Computed values

According to HSE12s, the (100) surface plane of KLaNaNbO5 (P4/nmm, No. 129) (5.8 Å thick film) has a calculated bandgap of 4.35 eV. At the HSE06 level, Ir3NiZr2 (R-3m, No. 166) shows a calculated bandgap of 0.00 eV. According to PBEsol, the (10-10) surface plane of Al5PdY3 (P-62m, No. 189) (18.1 Å thick film) has a calculated bandgap of 0.00 eV. At the HSE03 level, the (010) surface of ScCoTiSi2 (C2/m) (3.9 Å film) shows a calculated bandgap of 0.00 eV. According to HSE06, AgAuZr2 (P4mm, No. 99) has a calculated bandgap of 0.00 eV. According to r2SCAN, the (11-20) surface plane of Ni3Pt (R-3m, No. 166) (7.8 Å thick film) has a calculated bandgap of 0.00 eV. According to HISS, the (100) surface plane of Pt3Ti (I4/mmm, No. 139) (5.8 Å thick film) has a calculated bandgap of 0.00 eV. According to r2SCAN, the (11-20) surface of PbSnO3 (R-3c) (5.8 Å film) has a calculated bandgap of 3.53 eV. Measurements on bulk PbSnO3 (Fd-3m) find a band gap of 2.8 eV (powder, UV-vis diffuse reflectance). At the SOGGA level, ordered Ru8Si0.5Ge0.5 (C2/m, No. 12) shows a calculated bandgap of 0.00 eV. According to HSE06, the (100) surface of La2Pt2In (P4/mbm) (3.9 Å film) has a calculated bandgap of 0.00 eV. According to HSE06, the (11-20) surface of MoRhCo2 (P3m1) (5.3 Å film) has a calculated bandgap of 0.00 eV. At the HSE06 level, the (101) surface plane of AgMgZr (P4/nmm, No. 129) (12.6 Å thick film) shows a calculated bandgap of 0.00 eV. At the r2SCAN level, MgGeP2 (Fdd2) shows a calculated bandgap of 1.73 eV. In the lab, MgGeP2 (sphalerite, F-43m) shows a band gap of 2.0 eV. At the WC level, the (100) surface plane of Pd3W (I4/mmm, No. 139) (5.8 Å thick film) shows a calculated bandgap of 0.00 eV. According to TM, Ge3NiPt2Zr3 (Imm2, No. 44) has a calculated bandgap of 0.79 eV. At the PBEsol level, Bi3PSn2Zn2 (C2, No. 5) shows a calculated bandgap of 0.00 eV.